Simulation summary

Crystal & Space group & System & measured & Theory & Remark & Result \\
\hline
Co2NiSiO4 & Fmm2 & - & - & optB88-vdW & doubtful: it includes the strain energy of another functional's geometry & energy of formation -1.37 eV per atom \\
SnB$_2$O$_3$F$_2$ & P31m, trigonal & - & - & PBEsol & - & energy of formation -2.44 eV per atom \\
ordered Cd$_{0.25}$Hg$_{0.75}$Te & I-42m, tetragonal & - & - & PBEsol & - & shear modulus (Hill average) 14.08 GPa; Young's modulus (Hill average) 37.98 GPa; elastic constant C11 52.57 GPa; elastic constant C12 36.43 GPa; elastic constant C13 36.46 GPa; elastic constant C33 52.62 GPa \\
cubic antiperovskite Ca3GeO & Pm-3m & - & - & LAK & - & energy of formation -1.67 eV per atom \\
SrLi$_2$O$_2$ & I4$_1$/amd, tetragonal & - & - & HSE06 & - & volume 13.6 Å³ per atom \\
NbCu3 & Pm-3m & - & - & r2SCAN & doubtful & largest spin moment on one atom 1.123 μB \\
Sn$_2$PtS$_6$ & P-3m1, trigonal & - & - & r²SCAN+rVV10 & - & mean electron mass 0.45 electron masses \\
Sc$_4$Ru$_3$Pd & Cmmm, orthorhombic & - & - & PBEsol & - & volume 16.1 Å³ per atom \\
BaAgF$_6$ & R-3m, rhombohedral & - & - & r2SCAN & - & lattice constant a 7.524 Å; lattice constant c 7.187 Å; density 5.078 g/cm³; mean distance to the nearest neighbour 2.088 Å \\
Ru3NiGa2 & P-3m1 & - & - & PET-OMat-S (machine-learned potential) & - & energy of formation -0.11 eV per atom \\
Na2TeF6 & P-31m & P-31m order with 33% unlike pairs & - & MS2 & - & mean electron mass 3.01 electron masses \\
Ru$_3$Ir$_2$Si$_5$ & C2/m, monoclinic & - & - & r2SCAN & - & density of states within about 0.2 eV of the Fermi level 0.152 states/eV per atom \\
UAuP$_2$ & I4/mmm, tetragonal & - & - & LDA (VWN) & - & density of states within about 0.2 eV of the Fermi level 1.409 states/eV per atom \\
NiWAs$_2$ & P6$_3$/mmc, hexagonal & - & - & r2SCAN & - & elastic constant C33 294.6 GPa; elastic constant C44 127.8 GPa; Poisson's ratio (Hill average) 0.272; longitudinal speed of sound in a polycrystal 5.265 km/s; transverse speed of sound in a polycrystal 2.948 km/s; elastic Debye temperature 394.3 K \\
Mg$_2$Zn$_3$SSe$_4$ & R3m, rhombohedral & (10-10) in-plane biaxial strain of -1.5% & - & HSE06 & - & calculated smallest direct gap 2.722 eV \\
Mn$_6$FeGaC$_2$ & Fm-3m, cubic & - & - & HSE06 & - & net moment 2.20 μB per atom \\
K$_2$TaCl$_6$ & Fm-3m, cubic & (110) in-plane biaxial strain of -0.5% & - & PBEsol & - & density of states within about 0.2 eV of the Fermi level 0.877 states/eV per atom; energy relative to the unstrained cell 0.377 meV/atom; mean in-plane stress, positive in tension -0.173 GPa \\
4H-SiC & - & +1.2% shear, axes [1-100] and [0001] & unstrained SiC (4H, P63mc): hole mass = 1 m_e (density-of-states) & PBEsol & - & hole mass (harmonic mean over directions) 0.704 m_e; energy relative to the unstrained cell 0.732 meV/atom; shear stress 1.891 GPa \\
MgNi$_2$O$_3$ & C2/c, monoclinic & - & - & PBEsol & not the ground state & density of states within about 0.4 eV of the Fermi level 0.447 states/eV per atom; spin polarisation near the Fermi level -18.22 %; largest spin moment on one atom 1.380 μB; energy relative to the Immm order 2.038 meV/atom \\
KCaSbCl$_6$ & P312, trigonal & - & - & TASK & doubtful & mean electron mass 2.07 electron masses \\
antiperovskite Ba$_3$SnO & Pm-3m, cubic & - & volume = 32.34 Å³/atom (diffraction) & PET-MAD-S 1.6 (machine-learned potential) & - & volume 32.5 Å³ per atom \\
FeV$_2$S$_4$ & C2/m, monoclinic & - & - & PBEsol & - & lattice constant a 11.83 Å; lattice constant b 3.142 Å; lattice constant c 5.696 Å; density 4.978 g/cm³; mean distance to the nearest neighbour 2.265 Å; β of the conventional cell 115.7 ° \\
2H-CuGaO$_2$ & - & uniaxial strain ∥ [0001]: -1% & unstrained CuGaO2 (R-3m): volume = 11.32 Å³/atom (diffraction) & PBEsol & - & volume 10.9 Å³ per atom \\
ZrCoSi & Pnma, orthorhombic & (100)-plane biaxial strain: +3%, cell clamped out of plane & - & r2SCAN & - & mean distance to the nearest neighbour 2.479 Å; shortest distance from Co to its first shell of neighbours 2.331 Å; longest distance from Co to its first shell of neighbours 2.584 Å \\